Simulation summary

Q: What does GFN1-xTB (tight binding) give for Ga2AlAs3 [P3m1]?
A: The θD from the mean sound velocity is 286.4 K.

Q: What does DFT (PBEsol) give for Mg6S5Te [P3m1]?
A: The θD from the mean sound velocity is 294.4 K.

Task: estimate the PBEsol+D3 result for ordered MgS0.75Te0.25 [P3m1].
Answer: θD from the mean sound velocity 266.2 K

Q: What does DFT-LDA give for Zn6S2Se3Te [P3m1]?
A: The θD from the mean sound velocity is 289.2 K.

Task: estimate the GFN1-xTB (tight binding) result for Ge5Si [P2/m].
Answer: θD from the mean sound velocity 318.3 K

Task: estimate the DFT (PBEsol) result for Na2HCl [R-3m].
Answer: θD from the mean sound velocity 343.1 K

Task: estimate the PET-OMat-S (machine-learned potential) result for CaGe2 [P-3m1].
Answer: θD from the mean sound velocity 311.4 K

Q: What does DFT (PBE) give for ordered Ga0.25Sc0.75N [Cmmm]?
A: The θD from the mean sound velocity is 749.3 K.

Task: estimate the DFT (PBEsol) result for Ba2HgTeO6 [Fm-3m].
Answer: θD from the mean sound velocity 282.8 K

Task: estimate the DFT (PBE) result for PbSrTi2O6 [Pmm2].
Answer: θD from the mean sound velocity 357.9 K

Task: estimate the DFT (r2SCAN) result for fcc nickel.
Answer: θD from the mean sound velocity 521.8 K
When Ni (Fm-3m) is measured, the Debye temperature is 472 K (single crystal, from elastic constants, from low-temperature single-crystal elastic constants).

Task: estimate the PET-OMat-S (machine-learned potential) result for Pb7S4Se3 [R3m].
Answer: θD from the mean sound velocity 195.7 K

Q: What does PET-OMAD-S (machine-learned potential) give for SnGe2Si3N8 [Pm]?
A: The θD from the mean sound velocity is 590.0 K.

Task: estimate the DFT (PBEsol) result for HfSi4C5 [I-4].
Answer: θD from the mean sound velocity 669.4 K

Task: estimate the DFT (r2SCAN) result for YScGaN3 [P3m1].
Answer: θD from the mean sound velocity 541.7 K

Q: What does DFT (r2SCAN) give for TiPtAl2 [Fm-3m]?
A: The θD from the mean sound velocity is 400.3 K.